DFT results

crystal	space group	system	functional	remark	result	measured
orthorhombic tridymite (O₂Si)	C222₁	-	AM05	-	theoretical lowest direct band-gap energy E_dir 5.785 eV	O2Si (P42/mnm): optical gap 8.75 eV (single crystal, 290 K, optical absorption threshold)
AuNbRh	I4mm	-	PET-OMat-S (machine-learned potential)	doubtful: the cell is unstable against strain in DFT	incompressibility 183 GPa	-
Ca₂GeTe₃	P3̄m1	-	PBEsol	doubtful	harmonic mean of the directional hole effective masses 0.761 m_e	-
Ga₄Se₃Te₃	P1	at 4 GPa	HSE06	-	theoretical lowest direct band-gap energy E_dir 1.886 eV	-
alpha-V2O5	Pmmn	+4.5% uniaxial strain along [010]	r2SCAN	-	softest optical mode frequency at q = 0 (negative if unstable) 71.60 1/cm	-
Cd3Zn2Se2Te3	Imm2	-	HLE16	-	electron band mass 0.15 m_e	-
BiSbOS2	P4/nmm	+1.5% biaxial strain in the (001) plane	r²SCAN+D3(BJ)	-	softest optical mode frequency at q = 0 (negative if unstable) -176.4 1/cm	-
S₃Sc₂	R3̄c	(112̄0)-plane biaxial strain: -0.8%	RS-DDH	-	theoretical energy gap 2.5 eV	unstrained S3Sc2 (Fddd): band gap 2.8 eV